First-principles data

In3NaP2Te2 [No. 115]
functional: GAM
remark: doubtful: the gap is so narrow that the bands may be inverted
electron band mass: 0.09 m₀

CdK4P2 [No. 166]
functional: GGA-PBEsol
elastic constant C13: 8.36 GPa
elastic constant C33: 42.68 GPa
elastic constant C44: 5.84 GPa
Poisson's ratio (Voigt–Reuss–Hill average): 0.288
longitudinal sound velocity vl (polycrystalline): 3.625 km/s
speed of sound (shear waves, polycrystal): 1.979 km/s

TaNSe [No. 166], on the lattice of TaNS
functional: r2SCAN+D3(BJ)
mean nearest-neighbor separation: 2.258 Å
Se-site bond length averaged over the 3 nearest neighbours: 2.645 Å

CaHN [No. 62]
functional: r²SCAN
heat of formation: -0.9 eV/atom

Sn2Pt2S4Te3Se [Cm]
functional: rVV10
N(E) within ~0.4 eV of EF: 0.249 states/eV per atom
Voigt–Reuss–Hill shear modulus: 19.83 GPa
VRH Young's modulus: 50.41 GPa
highest Γ-point phonon frequency of the simulation cell: 280.6 1/cm
formation energy referenced to the P2/m phases of SnPtS2Te2 and SnPtS2Se2: 3.585 meV atom⁻¹
Poisson's ratio (Voigt–Reuss–Hill average): 0.271

Ni2TiHfGe4 [No. 99]
functional: r²SCAN
atomic volume: 15 Å³/atom

Rh3Ca2As [No. 166]
functional: PET-OMAD-S (machine-learned potential)
heat of formation: -0.7 eV/atom

Ca2CuSi [Fm-3m], on the lattice of Ca2AgSi
functional: GGA-PBEsol
N(E) within ~0.2 eV of EF: 0.462 states/eV per atom
average Fermi velocity: 5.128 10⁵ m/s
directionally averaged bare plasma frequency: 4.172 eV
orientation-averaged ρλ product: 15.72 10⁻¹⁶ Ω m²

CdZnAg2 [No. 119], on the lattice of Ag2ZnIn
functional: GGA-PBEsol
remark: doubtful
ρ0 × λ (∥ c): 9.086 10⁻¹⁶ Ω m²

CuCeSi [No. 194]
functional: LDA+U+SOC
net magnetization: 0.2 μ_B/atom
experiment: saturation moment per atom = 0.4 μB (powder, 4.2 K, magnetization to 35 T extrapolated to zero field)

Al3ScN4 [No. 38], -2.4% uniaxial strain along [010], other dimensions held
functional: r²SCAN
strain energy per atom: 7.553 meV atom⁻¹
uniaxial normal stress (compression negative): -8.684 GPa

ZnCdBe2Se2S2 [No. 5]
functional: PET-MAD-S 1.6 (machine-learned potential)
Voigt–Reuss–Hill shear modulus: 36.94 GPa
VRH Young's modulus: 94.62 GPa
Poisson's ratio (Voigt–Reuss–Hill average): 0.281
longitudinal sound velocity vl (polycrystalline): 5.222 km/s
speed of sound (shear waves, polycrystal): 2.883 km/s
elastic Debye temperature θD: 355.2 K

TiZrHfO6 [No. 156]
functional: HSE06+D3(BJ)
calculated band gap: 3.8 eV

TlAu2Y [No. 225]
functional: GGA-PBEsol
remark: without LO-TO splitting
ω_max(Γ): 132 1/cm

SnZrHf [No. 129]
functional: MACE-MPA-0 (machine-learned potential)
heat of formation: -0.4 eV/atom

Z-phase CrTaN [No. 129]
functional: GGA-PBEsol
atomic volume: 11 Å³/atom

delta′-dititanium nitride, -2% biaxial strain in the (100) plane
functional: r²SCAN
remark: without LO-TO splitting
ω_max(Γ): 677 1/cm

Cs3RbAs4H4 [P1], at 1 GPa
functional: HSE
d_max from Cs to its first coordination shell: 3.084 Å
ΔV/V0: -9.291 %

aluminium nitride [No. 160], at 5 GPa
functional: r²SCAN
softest optical mode frequency at q = 0 (negative if unstable): 144.9 1/cm
mean phonon thermal conductivity κph at a temperature of 300 K: 259.5 W m⁻¹ K⁻¹
lattice thermal conductivity perpendicular to the c axis at 300 K: 285.9 W m⁻¹ K⁻¹
directionally averaged lattice thermal conductivity at 300 K without isotope scattering: 259.9 W m⁻¹ K⁻¹
experiment: AlN (phase not stated) at ambient pressure: thermal conductivity = 254 W/(m K) (ceramic, 293 K, sintered 24 h at 1900 C with Y2O3, grain boundary phase eliminated, 0.04 wt% O, laser flash), thermal conductivity = 185 W/(m K) (ceramic, sintered with 5% YF3, yttrium aluminate second phase)

SnCuLa3Se7 [No. 173]
functional: r²SCAN
atomic volume: 27 Å³/atom

CuAgBa2 [No. 123]
functional: PET-MAD-S 1.6 (machine-learned potential)
Voigt–Reuss–Hill shear modulus: 12.43 GPa
VRH Young's modulus: 32.85 GPa
elastic constant C11: 48.16 GPa
elastic constant C12: 21.45 GPa
elastic constant C13: 22.23 GPa
elastic constant C33: 48.05 GPa

orthorhombic tridymite (silicon(IV) oxide) [No. 20], +1% biaxial strain in the (001) plane, other dimensions held
functional: PBEsol+D3(BJ)
calculated band gap: 5.6 eV
experiment: unstrained SiO2 (amorphous, fused silica): band gap = 9.0 eV (298 K)

SnMg2GeN4 [No. 82]
functional: PET-MAD-S 1.6 (machine-learned potential)
bulk modulus B0: 139 GPa

PtS2Cl2 [No. 12]
functional: vdW-DF3-opt2
remark: doubtful
hole effective mass mh* harmonically averaged over directions: 0.940 m₀